Compound & Symmetry & System & lab value & Method & Result \\
\hline
Mn7K6O14 & R-3 & - & - & PBE+U & largest single-site spin moment (m_max) 3.950 μB \\
K2NiF4-type MnSr2O4 & - & - & ordered moment 2.42 μB (K2NiF4 type, for Mn, along c, neutron diffraction) & LAK & largest single-site spin moment (m_max) 2.765 μB \\
MnHfCaSrO6 & Pmmm & same cell size and shape as SrCaTiMnO6 & - & GGA-PBEsol & largest single-site spin moment (m_max) 2.574 μB \\
Zn5CuO6 & P3m1 & sheared by +0.75% between the [11-20] and [0001] axes & - & GGA-PBEsol & largest single-site spin moment (m_max) 0.232 μB; strain energy 0.064 meV/atom; τ_shear 0.227 GPa \\
Sr4Fe6SbO12 & Fmm2 & - & - & r²SCAN & largest single-site spin moment (m_max) 3.960 μB \\
RhMnAgF6 & P4_2nm & - & - & PBE+U & largest single-site spin moment (m_max) 4.670 μB \\
Au5RuGd3 & R-3 & - & - & PBE+U & largest single-site spin moment (m_max) 6.930 μB \\
CrO & P42/mmc & +1.6% biaxial strain in the (001) plane & - & PBEsol0 & largest single-site spin moment (m_max) 3.528 μB \\
chromium(II,III) fluoride & C2/c & uniaxial [010] strain of -2.25% & unstrained Cr2F5 (C2/c): ordered moment 3.59 μB (for Cr, 2 K, neutron powder diffraction) & GGA-PBE & largest single-site spin moment (m_max) 3.609 μB; strain energy 3.476 meV/atom; uniaxial stress (tension positive) -2.967 GPa \\
MnCl2 & P-3m1 & on the lattice of TiCl2 & - & r2SCAN+rVV10 & largest single-site spin moment (m_max) 4.372 μB \\
CrBiO2F2 & C2/c & - & - & PBE+U & largest single-site spin moment (m_max) 2.900 μB \\
CoNaS2O8 & Pnnm & - & - & PBE+U & largest single-site spin moment (m_max) 2.030 μB \\